Calculated properties

monoclinic AlB7N8 (#8) / vdW-DF-C09 (remark: doubtful) / hole mass (harmonic mean over directions) 1.071 m_e
3C-SiC (#216) / r²SCAN+rVV10 / calculated smallest direct gap 4.998 eV; vs lab value: smallest direct gap = 6.0 eV (cubic, 300 K)
Ni, FM / DFT (LDA) / density of states within about 0.4 eV of the Fermi level 1.571 states/eV per atom / spin polarisation near the Fermi level -70.20 % / largest spin moment on one atom 0.635 μB; vs lab value: Ni (Fm-3m): ordered moment = 0.6 μB (for Ni, reduced to saturation at 0 K)
TiMo (Cmmm) / PET-OMat-S (machine-learned potential) / volume 15.9 Å³/atom
trigonal ordered GaTe0.25Se0.25S0.5 (#156) / PBE+D3 / volume 24.9 Å³/atom
tetragonal ordered Ba0.5Sr0.5ZrO3 (#123) / DFT (LDA) / calculated band gap 3.19 eV
MnSe (R-3m), -1% biaxial strain in the (0001) plane / MACE-MPA-0 (machine-learned potential) / volume 19.9 Å³/atom; vs lab value: unstrained MnSe (P63mc): volume = 24.70 Å³/atom (diffraction)
hexagonal SbS (#194) / DFT (LDA) / calculated band gap 0.00 eV
CaMgNH (I41md), -0.75% biaxial strain in the (100) plane / PET-OMAD-S+D3(BJ) (machine-learned potential) / volume 12.4 Å³/atom
trigonal In2AlP2As (#156), +3% biaxial strain parallel to (0001) / GFN1-xTB (tight binding) / energy relative to the unstrained cell 14.86 meV/atom / mean in-plane stress, positive in tension 3.256 GPa
monoclinic LuTiO3Cl (#12), +0.8% biaxial strain parallel to (010) / DFT-PBE / energy relative to the unstrained cell 0.742 meV/atom / mean in-plane stress, positive in tension 1.216 GPa
GeSb2Se2Te2, sheet, +2.25% uniaxial strain along the shortest lattice vector / WC (remark: doubtful: the k-points may have missed a band edge, or a crossing of bands) / electron affinity 5.32 eV